Computed values

With PBE+D3(BJ), we obtain for Cl$_{6}$LuY (C2, #5) a bulk modulus of 12 GPa. Calculations on In$_{3}$N$_{4}$Y (Cmmm, #65) with PET-OMat-S (machine-learned potential) yield a bulk modulus of 170 GPa. Calculations on rhombohedral bismuth triselenide (R$\bar{3}$m, #166) with GFN1-xTB (tight binding) yield a bulk modulus of 50 GPa. As measured, it has a bulk modulus of 32.9 GPa (powder, equation-of-state fit). Calculations on InGaSc2O6 (R3) with SevenNet-l3i5 (machine-learned potential) yield a bulk modulus of 172 GPa. Calculations on B2 RuAl (Pm-3m) with DFT (PBE) yield a bulk modulus of 204 GPa. When RuAl (Pm-3m) is measured, the bulk modulus is 208 GPa (polycrystal, experimental column of Table 8). With DFT (PBEsol), we obtain for O$_{4}$SnZr (P2$_{1}$/c, #14) a bulk modulus of 227 GPa. With MACE-MPA-0 (machine-learned potential), we obtain for MgO$_{4}$SnZn (Imma, #74) a bulk modulus of 151 GPa. Calculations on Br$_{3}$FNa$_{4}$ (Pm$\bar{3}$m, #221) with vdW-DF-cx yield a bulk modulus of 23 GPa.